Computed values

According to DFT (PBEsol), O substituting for N in Li3N (P6/mmm) (1 in 8) (remark: doubtful: the moment doesn't fit the electron count, so bands are partly filled on this k-mesh) has a net spin moment of the cell of 0.704 μB and a largest spin moment on one atom of 0.007 μB.

According to HSE06 hybrid DFT, the Sn2Sc6N(111) surface (Fm-3m, cubic) (20.5-Å-thick slab) (remark: doubtful: it includes the strain energy of another functional's geometry) has a surface energy of 1.11 J/m2.

According to HSE06 hybrid DFT, a neutral vacant Zn site (Va_Zn) (site 1 of 3) in GaZn5Ca6 (Cmmm, orthorhombic) (36 atoms per supercell) has a density of states within about 0.4 eV of the Fermi level of 0.515 states/eV per atom.

At the HSEsol level, the ZnLiKTe2(100) surface (I-4m2, tetragonal) (4.3-Å-thick slab) shows an ionization energy of 5.12 eV.

At the HSE06 hybrid DFT level, the Cd5S4Se(11-20) surface (R-3m, rhombohedral) (3.8-Å-thick slab) shows a computed smallest direct gap of 1.879 eV.

According to r2SCAN meta-GGA, the NiPt2(001) surface (I4/mmm, tetragonal) (16.5-Å-thick slab) has a density of states within about 0.2 eV of the Fermi level of 0.864 states/eV per atom, a spin polarisation near the Fermi level of -56.60 %, a largest spin moment on one atom of 1.121 μB and an orbital moment of the most magnetic element of 0.023 μB.

According to r2SCAN meta-GGA, the (010) surface of TiMo11 (Cmmm) (13.2 Å film) has a surface energy of 3.00 J/m2.

At the r²SCAN+SOC level, Y5RuCu4 (P4/mmm) (remark: doubtful: it includes the strain energy of another functional's geometry) shows a formation energy of -0.28 eV/atom.

According to r2SCAN meta-GGA, Ni12CoMn2 (C2/m, monoclinic) has a volume of 11.0 Å³/atom.

At the HSE06 hybrid DFT level, the Rb4SSe(101) surface (P4/mmm, tetragonal) (9.0-Å-thick slab) shows an electron affinity of 0.97 eV.

According to AM05, substitutional P on the N site (P_N) (site 3 of 6) in AlScN2 (Pm, monoclinic) (sublattice concentration 1/12) (remark: doubtful: it includes the strain energy of another functional's geometry) has a substitution energy of 4.54 eV.

At the r2SCAN meta-GGA level, Pd4AsN7 (R3) shows a volume of 12.1 Å³/atom.

At the HISS level, the ZnMg2Si(010) surface (Amm2, orthorhombic) (5.8-Å-thick slab) shows a density of states within about 0.2 eV of the Fermi level of 0.335 states/eV per atom.

According to DFT (PBEsol), FeB (I41/amd) has a lattice constant a of 2.899 Å, a lattice constant c of 14.84 Å, a density of 7.100 g/cm³, a mean distance to the nearest neighbour of 1.954 Å and a mean distance from Fe to its 7 nearest neighbours of 2.126 Å. When FeB (Pnma) is measured, the density is 6.75 g/cm³.

According to r²SCAN+D3(BJ)-ATM+SOC, a neutral native S interstitial (S_i) in ZrHf4S9Se (P3m1, trigonal) (45-atom cell, μi = μi(pure element)) (remark: doubtful: it includes the strain energy of another functional's geometry) has a formation energy of 1.30 eV.

At the r2SCAN meta-GGA level, AgCuPt10 (Cm, monoclinic) shows a mean distance from Cu to its 12 nearest neighbours of 2.767 Å and a mean distance from Ag to its 12 nearest neighbours of 2.791 Å.

According to r²SCAN+SOC, the Pt5Ru(101) surface (P4/mmm, tetragonal) (8.0-Å-thick slab) has a work function of 5.34 eV.

According to HSE12s, a freestanding sheet of HfSSe (C2/c, monoclinic) (1 ML) has an ionization energy of 6.57 eV.

At the DFT (PBEsol) level, the Fe2YbGe2(100) surface (I4/mmm, tetragonal) (5.8-Å-thick slab) shows a computed band gap of 0.00 eV. Experiment gives bulk Fe2YbGe2 (I4/mmm) a band gap of 0 eV (a metal, no gap).

At the sX-LDA level, a freestanding sheet of Zr2Hf3S4Se6 (Cm, monoclinic) (N = 2 layers) (remark: doubtful) shows an electron affinity of 5.46 eV.

At the AM05 level, the AlTaN2(11-20) surface (P3m1, trigonal) (4.7-Å-thick slab) shows a work function of 3.20 eV.

At the PBE0@PBE level, the vacancy-ordered double perovskite Cs2TeCl6(111) surface (12.0-Å-thick slab) shows an electron affinity of 2.68 eV.

According to DFT (PBEsol), Cu8Ru (I4/mmm, tetragonal) has a density of states within about 0.4 eV of the Fermi level of 0.719 states/eV per atom, a shear modulus (Hill average) of 54.41 GPa, a Young's modulus (Hill average) of 148.5 GPa, an elastic constant C11 of 285.8 GPa, an elastic constant C12 of 96.96 GPa and an elastic constant C13 of 165.6 GPa.

At the DFT (PBEsol) level, a neutral native Si interstitial (Si_i) in ZnNi3La2Si4 (P-4m2, tetragonal) (30 atoms per supercell) shows a density of states within about 0.4 eV of the Fermi level of 0.348 states/eV per atom.